Computed values

Compound  Space group  System  observed  Theory  Remark  Result
TiMn4Al8  No. 139  -  -  r²SCAN  doubtful: it includes the strain energy of another functional's geometry  heat of formation -0.19 eV per atom
Li2TeO3  No. 9  +0.5% biaxial strain in the (100) plane  -  PET-OMat-S (machine-learned potential)  -  E_strain 0.175 meV/atom; half-trace of the in-plane stress tensor (compression negative) 0.418 GPa
hexagonal-diamond Ge  -  -  Ge (diamond cubic, Fd-3m): bulk modulus = 77 GPa  GGA-PBE  -  bulk modulus 60 GPa
Bi2In2Se3TeS2  -  sheet  -  HSE06@PBE  -  calculated Eg^dir 2.041 eV
Sc2Pd3Al3  No. 115  +2.25% biaxial strain in the (001) plane  -  MACE-MPA-0 (machine-learned potential)  -  E_strain 7.164 meV/atom; half-trace of the in-plane stress tensor (compression negative) 2.936 GPa
layered hexagonal AlN  -  at 10 GPa  -  LDA (VWN)  doubtful: it includes the strain energy of another functional's geometry  enthalpy referenced to the hexagonal wurtzite (WZ) structure 50.20 meV/atom
Ga2Al3BAs6  No. 156  -  -  PET-OMAD-S (machine-learned potential)  without LO-TO splitting  highest phonon wavenumber at q = 0 (without LO–TO splitting) 597 cm^-1
Janus SnSSe  -  +3.6% uniaxial strain along [11-20]  SnSSe (alloy, P-3m1): band gap = 1.59 eV (nanostructure, diffuse reflectance)  DFT-LDA  -  calculated bandgap 0.27 eV
MnNi2Sb  No. 123  P4/mmm order with 33% unlike pairs  -  DFT-LDA  -  density of states within about 0.4 eV of the Fermi energy 0.672 states/eV per atom; spin polarisation near the Fermi level 7.26 %; largest on-site spin moment 3.137 μB; E − E(Fm-3m ordering) 129.7 meV/atom
IrNi3Si4  No. 9  +0.8% uniaxial strain along [001]  -  r²SCAN  -  cell parameter a 6.520 Å; lattice parameter b 10.57 Å; unit cell dimension c 6.731 Å; crystal density 7.893 g/cm³; average nearest-neighbor distance ⟨dNN⟩ 2.303 Å; minimum first-shell coordination distance d_min of Ir 2.345 Å
TiNb2CN2  No. 156  -  -  DFT-LDA  -  density of states within about 0.2 eV of the Fermi energy 0.436 states/eV per atom
WO3  No. 129  -1% biaxial strain in the (100) plane  unstrained WO3 (P4/nmm): volume = 13.83 Å³/atom (diffraction)  r²SCAN  -  volume 13.8 Å^3/atom
wurtzite SiGe  P63mc  -  -  GFN1-xTB (tight binding)  -  volume 23.2 Å^3/atom
Co3NiIn2  No. 38  -  -  GGA-PBE  doubtful: it includes the strain energy of another functional's geometry  heat of formation 0.17 eV per atom
SnSi3  P-4m2  -  -  GFN1-xTB (tight binding)  without LO-TO splitting  highest phonon wavenumber at q = 0 (without LO–TO splitting) 454 cm^-1
Al2PAs  No. 115  -  -  RPBE  without LO-TO splitting  highest phonon wavenumber at q = 0 (without LO–TO splitting) 403 cm^-1
cubic ZrO2  -  -  Young's modulus = 210 GPa (cubic), C11 = 410 GPa (cubic, single crystal), C12 = 110 GPa (cubic, single crystal), C44 = 60 GPa (cubic, single crystal, Y2O3-stabilised, 4-20 wt% Y2O3), Poisson's ratio = 0.31 (cubic, 298 K); ZrO2 (phase not stated): shear modulus = 95 GPa (ceramic, 298 K, dense, CaO-stabilised)  SevenNet-l3i5 (machine-learned potential)  -  G_VRH 93.41 GPa; VRH-averaged elastic modulus E 247.1 GPa; C11 459.4 GPa; C12 118.3 GPa; C44 60.94 GPa; ν (Hill average) 0.323
NbWSe3Te  No. 156  +1% biaxial strain in the (0001) plane  -  rev-vdW-DF2  -  density of states within about 0.2 eV of the Fermi energy 0.514 states/eV per atom; E_strain 2.348 meV/atom; half-trace of the in-plane stress tensor (compression negative) 1.766 GPa
Pt3NiSi4  Pmc21  +0.75% biaxial strain in the (001) plane  -  GGA-PBE  -  volume 14.7 Å^3/atom
HfZrN2I2  -  sheet  -  PET-OMat-S (machine-learned potential)  -  frequency of the lowest Γ-point optical mode (negative values denote imaginary frequencies) 59.37 cm^-1
Mg5Zn2O7  No. 166  -1.5% uniaxial strain along [11-20]  -  GGA-PBEsol  -  hole effective mass mh* harmonically averaged over directions 1.099 mₑ; E_strain 1.922 meV/atom; uniaxial stress (+ tensile, − compressive) -4.361 GPa
Hf3NbO8  No. 25  -  -  r²SCAN  doubtful  density of states within about 0.4 eV of the Fermi energy 0.307 states/eV per atom
GeSi7  R3m  -  -  DFT-LDA  -  cell parameter a 3.844 Å; unit cell dimension c 37.64 Å; crystal density 2.784 g/cm³; average nearest-neighbor distance ⟨dNN⟩ 2.346 Å; minimum first-shell coordination distance d_min of Ge 2.365 Å; maximum distance from Ge to its first-shell neighbors 2.385 Å
Hf3Si3N8  No. 146  -  -  GGA-PBE  -  volume 11.8 Å^3/atom